orthorhombic Hf<sub>2</sub>ZrTiO<sub>8</sub> (space group #21) | GGA-PBEsol | lattice parameter along the a axis 5.562 Å | lattice constant b 10.33 Å | c 5.571 Å | volumetric mass density 6.476 g/cm³ | nearest-neighbor distance averaged over all atoms 2.004 Å | minimum first-shell distance around Zr 2.081 Å
rhombohedral NaLiTaVO<sub>6</sub> (space group #146), under biaxial strain of -1.2% in the (11-20) plane | PET-OMAD-S+D3(BJ) (machine-learned potential) | mean atomic volume 10.2 Å3/atom
trigonal SnSi<sub>3</sub>O<sub>8</sub> (space group #156) | rigid-ion Morse (force field) | lowest zone-center optical phonon frequency (negative if imaginary) -169.2 cm⁻¹
trigonal B<sub>2</sub>AlP<sub>2</sub>As (space group #156), under uniaxial strain of +2.4% in the [0001] direction, other dimensions fixed | GGA-PBE | computed energy band gap 0.42 eV
trigonal Hg<sub>8</sub>S<sub>7</sub>Se (space group #156) | Stillinger-Weber (force field) (remark: without LO-TO splitting) | highest-frequency Γ mode without LO–TO splitting 347 cm⁻¹
rhombohedral Ta<sub>4</sub>Nb<sub>3</sub>C<sub>7</sub> (space group #166), under biaxial strain of -3% in the (0001) plane | GGA-PBEsol | mean atomic volume 10.6 Å3/atom
cubic titanium(IV) oxide (space group #227) | DFT-LDA | volumetric mass density 1.875 g/cm³ | nearest-neighbor distance averaged over all atoms 1.791 Å | lattice parameter along the a axis 8.271 Å | mean distance d<sub>avg</sub> of the 4 nearest atoms from the Ti site 1.791 Å [experiment: TiO2 (rutile, P42/mnm): density 4.25 g/cm³ (from X-ray cell)]
tetragonal Li<sub>4</sub>BaSe<sub>2</sub>I<sub>2</sub> (space group #123) | LAK (remark: doubtful: it includes the strain energy of another functional's geometry) | formation energy -1.54 eV/atom
Li7Pb2 (space group Cmmm) | r2SCAN+SOC | mean density of states in a window of roughly ±0.4 eV centred on E<sub>F</sub> 0.186 states/eV per atom
rhombohedral Cs<sub>4</sub>TiGeCl<sub>12</sub> (space group #166), pressurized to 2 GPa | HSE03 | computed energy band gap 3.30 eV
rhombohedral Si<sub>2</sub>GeSn (space group #160) | GFN1-xTB (tight binding) | mean atomic volume 24.6 Å3/atom
anti-rutile dititanium nitride, -3% strain applied along the [100] axis | DFT-LDA | mean atomic volume 11.7 Å3/atom [experiment: unstrained Ti2N (P42/mnm): volume 12.37 Å³/atom (diffraction)]
perovskite RbMnF3 (space group Pm-3m) | optB86b-vdW | maximum atom-resolved spin moment 4.472 μB
orthorhombic Mg<sub>2</sub>Cu (space group #70), -2% strain applied along the [010] axis | r²SCAN | maximum first-shell Mg–neighbour separation r<sub>max</sub> 3.394 Å | average strain perpendicular to the loading direction 0.538 %
monoclinic W<sub>3</sub>Mo<sub>2</sub> (space group #12), +1.6% biaxial (001) strain at constant perpendicular cell length | PET-OMat-S (machine-learned potential) | strain energy per atom 15.76 meV atom⁻¹ | mean in-plane stress σ<sub>∥</sub> (positive = tensile) 9.495 GPa
RhAl3 (space group Pm-3m), +2% uniaxial strain along [111] | revTPSS | mean atomic volume 14.3 Å3/atom